First-principles data

Al₂BiLaO₆ (No. 121), at 1.5 GPa / SCAN (remark: doubtful) / hole mass (harmonic mean over directions): 1.233 m_e
W₃MoS₆Se₂ (No. 8), +1.6% uniaxial strain along [001] / PBE+D3(BJ) / hole mass (harmonic mean over directions): 0.685 m_e / energy relative to the unstrained cell: 2.987 meV/atom / uniaxial stress, positive in tension: 3.409 GPa
CdB₂ZrO₆ (No. 148), +2% biaxial strain in the (0001) plane, other dimensions held / DFT (PBEsol) / hole mass (harmonic mean over directions): 1.221 m_e / energy relative to the unstrained cell: 10.38 meV/atom / mean in-plane stress, positive in tension: 7.305 GPa
Pb₂Ca (No. 194) / r2SCAN meta-GGA / density of states within about 0.4 eV of the Fermi level: 0.376 states/eV per atom
Sn₂Ge₃ (No. 8), +1.5% biaxial strain in the (001) plane / DFT-LDA / density of states within about 0.2 eV of the Fermi level: 0.071 states/eV per atom
TiSi2 (Immm) / DFT (PBE) / volume: 14.3 Å³/atom; vs experiment: TiSi2 (Fddd): volume 14.14 Å³/atom (diffraction)
AlSc₂InN₄ (No. 115), +1.5% biaxial strain in the (001) plane, other dimensions held / r2SCAN meta-GGA / energy relative to the unstrained cell: 6.184 meV/atom / mean in-plane stress, positive in tension: 4.842 GPa
CaPd₅Se (No. 123) / MACE-MPA-0 (machine-learned potential) / shear modulus (Hill average): 32.35 GPa / Young's modulus (Hill average): 87.18 GPa / elastic constant C11: 124.8 GPa / elastic constant C12: 81.96 GPa / elastic constant C13: 76.14 GPa / elastic constant C33: 138.2 GPa
WHfO₅ (No. 38) / PET-OMat-S (machine-learned potential) / lowest optical phonon at the zone centre (negative if imaginary): -31.35 cm⁻¹
GaAg₂Mn₃O₈ (No. 13) / PBE+U / net magnetic moment: 0.71 μB/atom
In₃Ru₂Gd₂ (No. 62) / PBE+U / formation energy: -0.28 eV/atom
Hf₂GeSiO₈ (No. 82) / SevenNet-l3i5 (machine-learned potential) / lowest optical phonon at the zone centre (negative if imaginary): 130.8 cm⁻¹
Ru₂CaSrO₆ (No. 121) / vdW-DF-C09 / density of states within about 0.2 eV of the Fermi level: 0.731 states/eV per atom / spin polarisation near the Fermi level: -12.40 % / largest spin moment on one atom: 0.784 μB
TiNbO₄ (No. 123), +1.6% uniaxial strain along [001] / WC / density of states within about 0.2 eV of the Fermi level: 0.643 states/eV per atom / spin polarisation near the Fermi level: 91.55 % / largest spin moment on one atom: 0.427 μB
MgCaTe₂ (No. 156), +3.6% biaxial strain in the (0001) plane, other dimensions held / PBE0@PBE / calculated smallest direct gap: 3.454 eV
CSi₇ (No. 38), at 1.5 GPa / DFT-LDA / density of states within about 0.2 eV of the Fermi level: 0.090 states/eV per atom
NbTaAgLiO₆ (No. 146) / DFT (PBEsol) (remark: doubtful) / mean electron effective mass: 1.29 m_e
VNF (Cmmm) / MACE-MPA-0 (machine-learned potential) (remark: not the ground state) / shear modulus (Hill average): 90.23 GPa / Young's modulus (Hill average): 233.0 GPa
SnPbLi₂S₅ (No. 156) / rSCAN / density of states within about 0.2 eV of the Fermi level: 0.248 states/eV per atom
AuPtTi₂ (No. 123) / PET-OMat-S (machine-learned potential) / shear modulus (Hill average): 64.01 GPa / Young's modulus (Hill average): 168.7 GPa / elastic constant C11: 216.7 GPa / elastic constant C12: 109.0 GPa / elastic constant C13: 123.7 GPa / elastic constant C33: 246.8 GPa
CdGeO₃ (No. 167), +1% biaxial strain in the (0001) plane / DFT (PBEsol) (remark: doubtful) / static dielectric constant: 46.7
AlB₃N₂P₂ (No. 156) / rev-vdW-DF2 / volume: 13.6 Å³/atom
Pd₄GeSi (No. 12) / MACE-MPA-0 (machine-learned potential) (remark: doubtful) / bulk modulus: 129 GPa
NiCoGeSi (No. 25) / DFT (PBE) / lattice constant b: 3.248 Å / lattice constant c: 4.823 Å / density: 7.373 g/cm³ / mean distance to the nearest neighbour: 2.371 Å
MoHfN₂ (No. 187) / WC (remark: doubtful: it includes the strain energy of another functional's geometry) / formation energy: -1.33 eV/atom
PtTa₃Si₄ (No. 6) / vdW-DF / density of states within about 0.2 eV of the Fermi level: 0.496 states/eV per atom
Sb₂WO₆ (No. 41), +2% biaxial strain in the (010) plane / DFT (PBEsol) / calculated smallest direct gap: 1.464 eV; vs experiment: Sb2WO6 (P-1): band gap 2.38 eV (nanostructure, UV-vis absorption edge of a suspension)
Tl₃Lu (No. 221) / r2SCAN meta-GGA / mean Fermi velocity: 7.104 10⁵ m/s
NaNdOS (No. 129) / MACE-MPA-0 (machine-learned potential) / volume: 19.1 Å³/atom
CrMoGe₂S₂ (No. 10) / DFT (PBEsol) / density of states within about 0.4 eV of the Fermi level: 0.609 states/eV per atom / largest spin moment on one atom: 1.319 μB
SnGePb6 (P-42m), +0.75% biaxial strain in the (001) plane / r2SCAN meta-GGA / strain normal to the (001) plane: -0.966 %
Ni4GeSi (Pmc21), -1.6% biaxial strain in the (100) plane / DFT (PBEsol) / volume: 10.9 Å³/atom